Computed values

## GaN [Fmm2], at 1.5 GPa
rVV10 results
remark: doubtful
cell parameter along the b axis: 6.040 Å

## Ga [#64], (100) biaxial strain, ε = -0.5%
PBEsol results
cell parameter along the b axis: 7.594 Å
c lattice constant: 4.454 Å
lab value: Ga (Cmce): a = 4.521, b = 7.662, c = 4.527 Å (293 K, on the paper's own axes)